[r²SCAN+SOC] HfZrAg in P4/nmm, Zn at the Ag position (ZnAg), 1 of 8 replaced: mean density of states in a window of roughly ±0.4 eV centred on EF = 0.878 states/eV per atom
[hybrid DFT (HSE06)] Ba2In2O5 in Pmm2, Cd at the In position (CdIn) (6-fold site), 25% Cd substitution (remark: doubtful: the k-mesh, or the interpolation on it, may be too coarse): calculated largest energy gap near the Fermi level = 0.758 eV, net μ_spin per cell = 0.500 Bohr magnetons, maximum spin magnetic moment on a single atom = 0.163 Bohr magnetons; vs lab value: Ba2In2O5 (Ima2): optical gap = 2.94 eV (at an unstated temperature, by diffuse reflectance spectroscopy, on a polycrystal)
[HISS] RuSnPb in Ima2: V/N = 20 Å^3/atom
[DFT (r2SCAN)] Zn7Se6Te in Imm2, neutral Se-site vacancy (VSe) (site 3 of 3), 28-atom cell, μi = μi(pure element) (remark: doubtful: it includes the strain energy of another functional's geometry): energy of formation = 3.8 eV
[DFT (PBEsol)] KMgBi in P4/nmm, neutral Ar interstitial (Ar_{i}), 24-atom cell, μi = μi(pure element): energy of formation = 1.1 eV
[DFT (PBEsol)] (010)-oriented CsSnF3 surface in Pnma, 4.5 Å thin film: mean NN distance = 2.213 Å, geometric slab thickness excluding atomic radii = 2.789 Å, smallest interatomic separation = 2.048 Å
[hybrid DFT (HSE06)] Mg5Rh4Ga2 in P-1: mean density of states in a window of roughly ±0.4 eV centred on EF = 0.209 states/eV per atom
[DFT (PBEsol)] Pd3NiZn2 in Cmmm, (010) surface, 19.0 Å film: mean NN distance = 2.553 Å, geometric slab thickness excluding atomic radii = 17.12 Å, smallest interatomic separation = 2.536 Å
[optB86b-vdW] SiGeC3 in Cm (remark: doubtful: it includes the strain energy of another functional's geometry): formation energy from the elements = 0.4 eV/atom
[HSE03] ScInTe3 in Cmc21: calculated minimum direct energy gap = 1.091 eV, mh* (harmonic average over directions) = 0.388 m_0
[HSE12] (11-20)-oriented CaAlSiH surface in P3m1, 8.2 Å thin film: EA = 3.3 eV
[DFT (PBEsol)] Sr3Au2Sn2 in C2/m: frequency of the lowest Γ-point optical mode (negative values denote imaginary frequencies) = 51.58 cm⁻¹